DFT results

| Crystal | Space group | Case | observed | Method | Volume [Å³ per atom] |
|---|---|---|---|---|---|
| NiCo3Ca2Si4 | C222, orthorhombic | - | - | DFT (PBEsol) | 14.6 |
| NiCo | Pmma, orthorhombic | 20 GPa | - | EAM (force field) | 10.0 |
| CuAg5Ni4 | P4/mmm, tetragonal | - | - | DFT (PBEsol) | 13.6 |
| AlRh3Gd2 | R-3m, rhombohedral | 7.5 GPa | - | DFT (PBEsol) | 16.7 |
| C4H12Br4CuN2 | C2/c | - | - | HSE06+D3 | 12.4 |
| Ni6Pd2CoFe3 | P4mm, tetragonal | - | - | EAM (force field) | 11.8 |
| ZnTe | R3m, rhombohedral | - | ZnTe (F-43m): volume = 28.22 Å³/atom (diffraction) | PET-MAD-S 1.6+D3(BJ) (machine-learned potential) | 28.0 |
| HfMgN2 | P3m1, trigonal | -1% biaxial strain parallel to (11-20) | - | r2SCAN meta-GGA | 12.2 |